Calculations on NbWMo in P3m1 (at 4 GPa) with DFT (PBEsol) yield a volume of 15.8 Å³ per atom.

Calculations on LaAlO3 in Imma with DFT (PBE) yield a volume of 11.1 Å³ per atom. When LaAlO3 (Pm-3m) is measured, the volume is 11.08 Å³/atom (diffraction).

Calculations on AgKO in I4/mmm with PET-OMat-S (machine-learned potential) yield a volume of 23.0 Å³ per atom. Experimentally, it has a volume of 22.40 Å³/atom (diffraction).

With PET-OMat-S (machine-learned potential), we obtain for HgPbS2 in R3m a volume of 31.4 Å³ per atom.

With MACE-MPA-0 (machine-learned potential), we obtain for TaYO4 in P-4m2 (at p = 12 GPa) a volume of 11.0 Å³ per atom. Experimentally, TaYO4 (P2/c) at ambient pressure has a volume of 12.22 Å³/atom (diffraction).

With DFT (PBEsol), we obtain for ordered In0.5Al0.5Sb in P3m1 a volume of 31.8 Å³ per atom.

With DFT-LDA, we obtain for ordered Zr0.5Ti0.5N in C2/m (ordered variant in R-3m) a volume of 10.3 Å³ per atom.

Calculations on antifluorite K2PtCl6 in Fm-3m with PET-MAD-S 1.6 (machine-learned potential) yield a volume of 26.2 Å³ per atom. As measured, it has a volume of 25.18 Å³/atom (98 K, diffraction).

With MACE-MPA-0 (machine-learned potential), we obtain for Ba2NiWO6 in Fm-3m a volume of 13.8 Å³ per atom. In experiments on it, the volume is 13.11 Å³/atom (diffraction).

Calculations on SnPd2Li in Fm-3m with BLYP yield a volume of 17.2 Å³ per atom. Measurements on it find a volume of 15.36 Å³/atom (diffraction).

Calculations on InGa2AlAs4 in R3m with DFT (PBEsol) yield a volume of 24.1 Å³ per atom.

Calculations on tetragonal HfO2 with CHGNet 0.3.0+D3(BJ) (machine-learned potential) yield a volume of 11.1 Å³ per atom. As measured, HfO2 (P21/c) has a volume of 11.53 Å³/atom (diffraction).

With SevenNet-l3i5 (machine-learned potential), we obtain for NaSH in Pbcm a volume of 17.2 Å³ per atom.

With MACE-MPA-0 (machine-learned potential), we obtain for Pd3PtGe4 in Pm (biaxial ε∥ = -1%, (001) plane) a volume of 16.4 Å³ per atom.

With MACE-MPA-0 (machine-learned potential), we obtain for Co2CaO4 in Cmcm a volume of 10.6 Å³ per atom.

With PET-MAD-S 1.6+D3(BJ) (machine-learned potential), we obtain for ordered Hf0.5Ti0.5S2 in P2/m a volume of 20.6 Å³ per atom.

Calculations on ZrO2 in P42/nmc (at 5 GPa) with DFT (PBE) yield a volume of 11.3 Å³ per atom. In the lab, ZrO2 (P42/nmc) at ambient pressure shows a volume of 11.16 Å³/atom (diffraction).

With DFT (PBEsol), we obtain for Nb2TaTiN4 in P2/m (at p = 2.5 GPa) a volume of 10.2 Å³ per atom.

Calculations on Fe3ErBC2 in P63/mmc with DFT (PBE) yield a volume of 11.0 Å³ per atom.

Calculations on ferroelectric TaLiO3 in R3c with DFT (PBEsol) yield a volume of 10.5 Å³ per atom. As measured, it has a volume of 10.57 Å³/atom (293 K, diffraction).

With Tersoff (force field), we obtain for ordered Si0.5Ge0.5 in P63mc a volume of 21.3 Å³ per atom.

Calculations on Ta3WO8 in Pmmm (uniaxial strain ∥ [100]: +1.6%) with PET-MAD-S 1.6 (machine-learned potential) yield a volume of 11.6 Å³ per atom.

Calculations on ordered Hf0.5Zr0.5SiO4 in I-4m2 with DFT (PBE) yield a volume of 11.1 Å³ per atom.

With DFT (PBE), we obtain for YSc6InN8 in Cmmm (+1.5% biaxial strain in the (001) plane) a volume of 12.4 Å³ per atom.

Calculations on La2O2Se in P-3m1 with DFT (PBE) yield a volume of 20.9 Å³ per atom. Experiment gives it a volume of 20.44 Å³/atom (diffraction).

With PET-OMat-S (machine-learned potential), we obtain for MgZn4S5 in R3m a volume of 20.8 Å³ per atom.

Calculations on Fe8Co7Ni in P4/mmm (-2% biaxial strain in the (001) plane) with PET-OMat-S (machine-learned potential) yield a volume of 11.4 Å³ per atom.

Calculations on ordered CdS0.25Se0.75 in Cm (uniaxial strain ∥ [010]: +3%) with DFT (PBEsol) yield a volume of 27.3 Å³ per atom.

With Tersoff (force field), we obtain for orthorhombic tridymite (SiO2) in C2221 (uniaxial strain ∥ [100]: +0.75%) a volume of 15.8 Å³ per atom. In experiments on unstrained SiO2 (C2221), the volume is 15.08 Å³/atom (diffraction).

With r2SCAN meta-GGA, we obtain for rutile NbO2 in P42/mnm (at 12 GPa) a volume of 11.3 Å³ per atom. In the lab, NbO2 (I41/a) at ambient pressure shows a volume of 11.68 Å³/atom (diffraction).

Calculations on Zr2HfN3 in Cmcm with PET-OMAD-S (machine-learned potential) yield a volume of 11.6 Å³ per atom.

Calculations on Ba2Sn2Se3Te3 in P-6m2 (at 2 GPa) with SevenNet-l3i5 (machine-learned potential) yield a volume of 32.2 Å³ per atom.